DFT results

| Compound | Space group | Method | Remark | Result | experiment |
|---|---|---|---|---|---|
| BiOCl on WSSe | - | r²SCAN+rVV10 with HSE06 band edges | - | electron barrier from the lower sheet into the upper -1.36 eV | - |
| I4/mmm Bi2O2Te(103) on Pm-3m BaSnO3(110) | - | r²SCAN+rVV10 with HSE06 band edges | - | valence offset (film less substrate) 2.22 eV; conduction offset (film less substrate) -0.161 eV | - |
| delafossite CuCrO₂(11̄02) on top of cubic GeTe(100) | - | r²SCAN+rVV10 with HSE06 band edges | - | valence offset (film less substrate) -1.05 eV; conduction offset (film less substrate) 1.93 eV | - |
| tetragonal Ba₂TiSi₂O₈(100) on top of cubic Si(111) | - | r²SCAN+rVV10 with HSE06 band edges | - | valence offset (film less substrate) -3.84 eV; conduction offset (film less substrate) 0.903 eV | - |
| cubic Nb₃Sn(111)/fcc Co(111) | - | r²SCAN+rVV10 | - | work of separation 3.60 J/m²; shortest distance across 2.38 Å; contact potential -1.46 eV | - |
| P-3m1 CaCd2Sb2(0001) on Pm-3m BaSnO3(110) | - | r²SCAN+rVV10 with HSE06 band edges | - | valence offset (film less substrate) 3.32 eV; conduction offset (film less substrate) 1.31 eV | - |
| Ho5 Ni2 Sb1 | I4/mcm | r2SCAN meta-GGA | - | work of adhesion to Ru(0001) by r2SCAN 2.92 J/m² | - |
| single-layer MoSe₂ contacted by TiS₂ | - | r²SCAN+rVV10 with HSE06 band edges | this method failed a lab check: a barrier's change between two contacts, against spectra | electron barrier 1.72 eV; hole barrier 0.0847 eV | - |
| rhombohedral MgTiO₃(101̄4) on top of α-Zn₂SiO₄(112̄0) | - | r²SCAN+rVV10 with HSE06 band edges | - | valence offset (film less substrate) -0.264 eV; conduction offset (film less substrate) 0.152 eV | - |
| cubic Mg₃NF₃(100)/orthorhombic YF₃(010) | - | r²SCAN+rVV10 | - | work of separation 0.593 J/m²; shortest distance across 2.00 Å; interface dipole -0.678 eV | - |
| Cu2Sb-type MnAlGe | P4/nmm | r2SCAN meta-GGA | - | volume 14.8 Å³/atom | volume = 15.15 Å³/atom (diffraction) |
| cubic ScPtSb(100)/rhombohedral AgInO₂(011̄2) | - | r²SCAN+rVV10 | - | work of separation 1.65 J/m²; shortest distance across 1.97 Å; interface dipole -0.366 eV | - |
| P-3m1 Pr2O3(0001) on Fd-3m Ge(100), fit 3 | - | r²SCAN+rVV10 | - | shortest distance across 1.81 Å; interface dipole -1.12 eV | - |
| fcc Cu(100)/perovskite CaSnO₃(010) interface | - | r²SCAN+rVV10 with HSE06 band edges | this method failed a lab check: a barrier's change between two metals on one substrate | electron barrier 1.29 eV; hole barrier 2.92 eV | - |
| In0.3125Ga0.6875P/AlAs on AlAs(001) | - | HSE06 + spin-orbit coupling | - | electron barrier from the first layer into the second -0.0997 eV; hole barrier from the first layer into the second 0.168 eV; calculated first layer's gap 1.92 eV; calculated second layer's gap 1.99 eV | - |
| cubic ZnSe(110)/monoclinic Ga₂O₃(100) | - | r²SCAN+rVV10 | - | work of separation 0.347 J/m²; shortest distance across 2.11 Å; interface dipole 0.220 eV | - |
| L21 Co₂FeAl(111)/orthorhombic Ag₃PSe₄(010) interface | - | r²SCAN+rVV10 with HSE06 band edges | this method failed a lab check: a barrier's change between two metals on one substrate | electron barrier 0.812 eV; hole barrier 0.516 eV | - |
| tetragonal Sn(100)/tetragonal YSi₂(001), fit 3 | - | r²SCAN+rVV10 | - | work of separation 1.14 J/m²; shortest distance across 2.72 Å; contact potential -0.329 eV | - |
| SiC(100) (F4̄3m) on top of cubic Ge(100), fit 2 | - | r²SCAN+rVV10 with HSE06 band edges | - | valence offset (film less substrate) -1.79 eV; conduction offset (film less substrate) -0.232 eV | - |
| I4/m Ga2Te5(101) on Fd-3m Si(110), fit 2 | - | r²SCAN+rVV10 with HSE06 band edges | - | valence offset (film less substrate) -0.322 eV; conduction offset (film less substrate) 0.0571 eV | - |
| hexagonal Hf₅Ge₃(101̄0)/hexagonal WC(101̄1) | - | r²SCAN+rVV10 | - | work of separation 4.30 J/m²; shortest distance across 2.37 Å; contact potential -0.446 eV | - |
| single-layer PtSe₂ contacted by MoSi₂(110) | - | r²SCAN+rVV10 with HSE06 band edges | this method failed a lab check: a barrier's change between two contacts, against spectra | electron barrier 0.834 eV; hole barrier 0.908 eV | - |
| CuAu-ordered GaAlAs2 | P-4m2 | r2SCAN meta-GGA | - | density 4.48 g/cm³; energy above competing phases 4 meV/atom; cohesive energy 3.58 eV/atom | - |
| Cs3 O6 Rb1 Se2 | P3̄m1 | r²SCAN+rVV10 | - | magnetic moment 0.00 μB/atom | - |